DFT results

Calculations on WMoC2 in P-6m2 (on the lattice of NbMoC2) with PBEsol yield a C13 of 133.9 GPa, a C33 of 837.8 GPa, a C44 of 257.7 GPa, a Voigt-Reuss-Hill Poisson ratio ν_VRH of 0.193, a longitudinal wave velocity of the polycrystalline aggregate of 7.415 km s⁻¹ and a v_t (polycrystal) of 4.574 km s⁻¹.
Calculations on Bi2ZnNi9 in P4/mmm (on the lattice of Ni9ZnSb2) with r2SCAN yield a C13 of 179.8 GPa, a C33 of 276.9 GPa, a C44 of 105.1 GPa, a largest atomic spin magnetic moment of 0.499 μB, a Voigt-Reuss-Hill Poisson ratio ν_VRH of 0.329 and a longitudinal wave velocity of the polycrystalline aggregate of 5.322 km s⁻¹.
Calculations on VNbLi2S4 in P-6m2 with PBEsol yield a C13 of 39.50 GPa, a C33 of 139.3 GPa, a C44 of 54.98 GPa, a Voigt-Reuss-Hill Poisson ratio ν_VRH of 0.208, a longitudinal wave velocity of the polycrystalline aggregate of 6.532 km s⁻¹ and a v_t (polycrystal) of 3.967 km s⁻¹.
Calculations on AgCdPS4 in I-4 with PBEsol yield a C13 of 33.20 GPa, a C33 of 51.66 GPa, a C44 of 16.84 GPa, a Voigt-Reuss-Hill Poisson ratio ν_VRH of 0.342, a longitudinal wave velocity of the polycrystalline aggregate of 3.635 km s⁻¹ and a v_t (polycrystal) of 1.781 km s⁻¹.
Calculations on Ni9Co2Cr in P4/mmm with LDA yield a C13 of 205.9 GPa, a C33 of 351.0 GPa, a C44 of 162.1 GPa, a largest atomic spin magnetic moment of 1.665 μB, a spin-orbit-induced magnetic anisotropy energy (positive for an easy axis) of 0.004 meV per atom and a uniaxial magnetocrystalline anisotropy constant K_u (positive for easy axis) of 0.056 MJ/m³.
Calculations on Ga5Fe in I4/mcm with PBEsol yield a C13 of 65.12 GPa, a C33 of 211.5 GPa, a C44 of 14.77 GPa, a largest atomic spin magnetic moment of 0.721 μB, a Voigt-Reuss-Hill Poisson ratio ν_VRH of 0.365 and a longitudinal wave velocity of the polycrystalline aggregate of 4.184 km s⁻¹.
Calculations on ReHfSe3Te in P3m1 with rVV10 yield a C13 of 16.57 GPa, a C33 of 45.63 GPa, a C44 of 14.80 GPa, a largest atomic spin magnetic moment of 0.815 μB and a Voigt-Reuss-Hill Poisson ratio ν_VRH of 0.259.
With PBEsol, we obtain for Bi2NiV6 in P-62m (on the lattice of Ti6NiBi2) a C13 of 42.78 GPa, a C33 of 67.90 GPa, a C44 of 20.92 GPa, a largest atomic spin magnetic moment of 0.252 μB, a Voigt-Reuss-Hill Poisson ratio ν_VRH of 0.328 and a longitudinal wave velocity of the polycrystalline aggregate of 3.212 km s⁻¹.
With r2SCAN, we obtain for TaLuN2O in P4mm (at 10 GPa) a C13 of 144.7 GPa, a C33 of 199.2 GPa, a C44 of 18.66 GPa and a Voigt-Reuss-Hill Poisson ratio ν_VRH of 0.378.
With PBEsol, we obtain for 2H-TaLiSe2 a C13 of 40.96 GPa, a C33 of 110.5 GPa, a C44 of 47.64 GPa, a Voigt-Reuss-Hill Poisson ratio ν_VRH of 0.218, a longitudinal wave velocity of the polycrystalline aggregate of 4.232 km s⁻¹ and a v_t (polycrystal) of 2.542 km s⁻¹.
With PBEsol, we obtain for Hg2Mg3Te5 in I-4m2 a C13 of 33.15 GPa, a C33 of 46.23 GPa, a C44 of 17.35 GPa, a Voigt-Reuss-Hill Poisson ratio ν_VRH of 0.353, a longitudinal wave velocity of the polycrystalline aggregate of 3.178 km s⁻¹ and a v_t (polycrystal) of 1.515 km s⁻¹.
With AM05, we obtain for Ag2AuAl in P4/mmm a C13 of 124.5 GPa, a C33 of 128.2 GPa, a Voigt-Reuss-Hill Poisson ratio ν_VRH of 0.402, a longitudinal wave velocity of the polycrystalline aggregate of 3.827 km s⁻¹, a v_t (polycrystal) of 1.551 km s⁻¹ and a Debye temperature from elastic constants of 205.7 K.
Calculations on GaNb2 in I4/mmm with PBEsol yield a C13 of 116.1 GPa, a C33 of 291.3 GPa, a C44 of 60.19 GPa, a Voigt-Reuss-Hill Poisson ratio ν_VRH of 0.321, a longitudinal wave velocity of the polycrystalline aggregate of 5.610 km s⁻¹ and a v_t (polycrystal) of 2.878 km s⁻¹.
With PBEsol, we obtain for La2VAlO6 in P4/mmm a C13 of 130.9 GPa, a C33 of 374.9 GPa, a C44 of 103.5 GPa, a largest atomic spin magnetic moment of 1.379 μB, a Voigt-Reuss-Hill Poisson ratio ν_VRH of 0.271 and a longitudinal wave velocity of the polycrystalline aggregate of 7.257 km s⁻¹.
Calculations on USb2 in P4/nmm with PBEsol (remark: not the ground state) yield a C13 of 44.82 GPa, a C33 of 134.8 GPa, a C44 of 33.02 GPa, a largest atomic spin magnetic moment of 1.700 μB, a Voigt-Reuss-Hill Poisson ratio ν_VRH of 0.306 and a longitudinal wave velocity of the polycrystalline aggregate of 3.600 km s⁻¹. Experimentally, it has an ordered moment of 1.9 μB (single crystal, for U, elastic neutron scattering).
Calculations on AlV2 in I4/mmm (on the lattice of Nb2Al) with PBEsol yield a C13 of 30.75 GPa, a C33 of 116.7 GPa, a C44 of 65.35 GPa, a Voigt-Reuss-Hill Poisson ratio ν_VRH of 0.164, a longitudinal wave velocity of the polycrystalline aggregate of 5.337 km s⁻¹ and a v_t (polycrystal) of 3.383 km s⁻¹.